According to DFT-HSE06, rhombohedral Mg3Ta3N7 [No. 146] has a theoretical min. direct gap of 2.98 eV, a mass per unit volume of 8.22 g/cm3 and an energy relative to competing phases of 58 meV per atom.

At the DFT-HSE06 level, KHTe2O6F2 [P-1] shows a theoretical min. direct gap of 4.85 eV and a theoretical SOC-corrected band gap of 4.56 eV.

According to DFT-HSE06, SrEr2Te4 [Pnma] (remark: 4f levels left out) has a theoretical min. direct gap of 1.39 eV and a theoretical SOC-corrected band gap of 1.18 eV.

According to DFT-HSE06, zinc-blende Ge0.5Si0.5 [No. 216] has a theoretical min. direct gap of 2.62 eV.

At the DFT-r2SCAN level, rhombohedral AgTaO3 [No. 148] shows a theoretical min. direct gap of 2.76 eV.

According to DFT-HSE06, CaPtSiO5 [Pbam] has a theoretical min. direct gap of 3.28 eV.

At the DFT-HSE06 level, spinel Cd2SiO4 shows a theoretical min. direct gap of 2.88 eV, a theoretical SOC-corrected band gap of 2.88 eV, a mass per unit volume of 6.41 g/cm3 and an energy relative to competing phases of 147 meV per atom.

At the DFT-r2SCAN level, monoclinic La2Be2SiO7 [No. 15] shows a theoretical min. direct gap of 4.81 eV.

At the DFT-HSE06 level, rhombohedral Tl3Lu3WO12 [No. 146] shows a theoretical min. direct gap of 3.39 eV.

According to DFT-HSE06, monoclinic Bi2(SO3)(SO4)2 [No. 9] has a theoretical min. direct gap of 5.16 eV and a theoretical SOC-corrected band gap of 4.20 eV.

According to DFT-HSE06, monoclinic Tl10Sr12O17 [No. 12] has a theoretical min. direct gap of 2.95 eV and a mass per unit volume of 7.05 g/cm3.

At the DFT-HSE06 level, orthorhombic NaSr(BF4)(SO4) [No. 59] shows a theoretical min. direct gap of 7.14 eV and a mass per unit volume of 2.95 g/cm3.

At the DFT-HSE06 level, Sn3GeTe4 [R3m] shows a theoretical min. direct gap of 0.33 eV and a theoretical SOC-corrected band gap of 0.18 eV.

At the DFT-HSE06 level, Na2MoO4 [Fd-3m] shows a theoretical min. direct gap of 6.16 eV, a theoretical SOC-corrected band gap of 6.13 eV, a mass per unit volume of 3.61 g/cm3 and an energy relative to competing phases of -107 meV per atom. In the lab, it shows an optical gap of 4.57 eV (absorption edge from [F(R)hv]^2 plot, UV-Vis diffuse reflectance) and a density of 3.6 g/cm³ (cubic, H1_1 type).

At the DFT-HSE06 level, monoclinic HgV2O6 [No. 12] shows a theoretical min. direct gap of 3.30 eV.

According to DFT-HSE06, monoclinic SrAgScTeO6 [No. 7] has a theoretical min. direct gap of 4.03 eV and a theoretical SOC-corrected band gap of 3.97 eV.

At the DFT-HSE06 level, monoclinic Sr2HfZrO6 [No. 14] shows a theoretical min. direct gap of 5.61 eV, a theoretical SOC-corrected band gap of 5.55 eV, a mass per unit volume of 6.55 g/cm3 and an energy relative to competing phases of 0 meV per atom.

According to DFT-HSE06, LiGaTe2 [P3m1] has a theoretical min. direct gap of 0.42 eV and a theoretical SOC-corrected band gap of 0.15 eV. Measurements on LiGaTe2 (chalcopyrite, I-42d) find a band gap of 2.31 eV.

According to DFT-HSE06, monoclinic LiZnGaS3 [No. 8] has a theoretical min. direct gap of 3.42 eV.

According to r²SCANh, triclinic La8PtUTa6O32 [No. 1] has a theoretical min. direct gap of 2.32 eV and a mass per unit volume of 7.87 g/cm3.

According to DFT-HSE06, trigonal CaMgS2 [No. 156] has a theoretical min. direct gap of 3.80 eV.

At the DFT-HSE06 level, NaHg2GaSe4 [I-4] shows a theoretical min. direct gap of 1.17 eV, a theoretical SOC-corrected band gap of 1.05 eV, a mass per unit volume of 5.95 g/cm3 and an energy relative to competing phases of 33 meV per atom.

According to DFT-HSE06, orthorhombic K2CaTiO4 [No. 57] has a theoretical min. direct gap of 4.97 eV.

According to r²SCAN+U, ilmenite-type ZnMnO3 has a theoretical min. direct gap of 2.14 eV.

At the DFT-HSE06 level, tetragonal Ca4SiTe2 [No. 122] shows a theoretical min. direct gap of 1.76 eV.

According to HSE06+D3, monoclinic In(NO3)(OH)F [No. 12] has a theoretical min. direct gap of 5.18 eV, a theoretical SOC-corrected band gap of 5.18 eV, a mass per unit volume of 3.23 g/cm3 and an energy relative to competing phases of 20 meV per atom.

According to DFT-HSE06, anatase HfO2 [No. 141] has a theoretical min. direct gap of 6.39 eV. Measurements on HfO2 (monoclinic, P21/c) find a smallest direct gap of 5.61 eV (powder, 300 K, diffuse reflectance).

At the r²SCAN+U level, rhombohedral NiCr2O7 [No. 148] shows a theoretical min. direct gap of 2.32 eV.

At the DFT-HSE06 level, rhombohedral AgRhS2 [No. 160] shows a theoretical min. direct gap of 1.80 eV and a mass per unit volume of 6.29 g/cm3.

According to r²SCANh, monoclinic Y11MnGa20O48 [No. 5] has a theoretical min. direct gap of 2.34 eV and a mass per unit volume of 5.80 g/cm3.

At the DFT-HSE06 level, Zn5Te4Se [C2] shows a theoretical min. direct gap of 2.14 eV.

According to DFT-HSE06, monoclinic CsCa2PdSbO6 [No. 15] has a theoretical min. direct gap of 3.55 eV.